r²SCAN predicts that KLaS4Si (P2_1/m) (+2.4% (001) biaxial strain) has a hole effective mass (harmonic mean over directions) of 0.930 mₑ, a strain energy per atom of 5.709 meV/atom and an average in-plane normal stress (+ tensile, − compressive) of 1.477 GPa.
vdW-DF-cx gives ordered Sn0.5Ge0.5O (Cmc2_1) a hole effective mass (harmonic mean over directions) of 1.074 mₑ.
GGA-PBE predicts that Sn3HfF10 (Pmmm) (at 6 GPa) (remark: doubtful) has a hole effective mass (harmonic mean over directions) of 2.056 mₑ.
AM05 predicts that HfO4Sn (Cmmm) (-0.8% (100) biaxial strain) (remark: doubtful) has a hole effective mass (harmonic mean over directions) of 1.708 mₑ.
GGA-PBEsol predicts that a free-standing 2D crystal of CuI (remark: doubtful) has a hole effective mass (harmonic mean over directions) of 0.783 mₑ.
r2SCAN+rVV10 gives ordered Mg0.5Cd0.5Ge0.5Si0.5O3 (R3) a hole effective mass (harmonic mean over directions) of 1.989 mₑ.
r2SCAN+D4 gives Cl16Ga4Hg11P4 (C2/m) (ε_[001] = +1%, uniaxial) a hole effective mass (harmonic mean over directions) of 7.916 mₑ.
GGA-PBEsol predicts that Ba2O9SrTi3 (Cmmm) (+2% (001) biaxial strain, out-of-plane dimension fixed) (remark: doubtful) has a hole effective mass (harmonic mean over directions) of 1.181 mₑ.
GGA-PBEsol gives Pb2ZrTiO6 (Pmm2) (-2.25% biaxial strain in the (001) plane, other dimensions held) (remark: doubtful) a hole effective mass (harmonic mean over directions) of 0.463 mₑ.
PBEsol+U gives O6PbTiY2 (R32) a hole effective mass (harmonic mean over directions) of 3.759 mₑ.
rVV10 gives a free-standing 2D crystal of PbSe (uniaxial strain εyy = -0.5%, y in-plane and ⊥ shortest lattice vector) (remark: doubtful) a hole effective mass (harmonic mean over directions) of 0.133 mₑ.
PBE+D3 gives AsBiRb6 (P4/mmm) (pressure: 1.5 GPa) a hole effective mass (harmonic mean over directions) of 0.860 mₑ.
PBE+D3(BJ) predicts that ordered GaP0.875Sb0.125 (Cm) has a hole effective mass (harmonic mean over directions) of 0.197 mₑ.
vdW-DF-C09 gives rhombohedral Br3Cr (-0.5% (0001) biaxial strain) a hole effective mass (harmonic mean over directions) of 2.656 mₑ and a largest local magnetic moment (spin contribution) of 3.061 μ_B. Measurements on unstrained Br3Cr (rhombohedral BiI3 type, R-3) find an ordered moment of 2.83 μB (for Cr, polarized neutron diffraction).
GGA-PBEsol predicts that Al2SeS (Pmn21) has a hole effective mass (harmonic mean over directions) of 0.842 mₑ.
GGA-PBE gives ordered Ga0.4Al0.6P0.6As0.4 (R3m) (-1.5% (0001) biaxial strain) a hole effective mass (harmonic mean over directions) of 0.242 mₑ, a strain energy per atom of 5.500 meV/atom and an average in-plane normal stress (+ tensile, − compressive) of -2.680 GPa.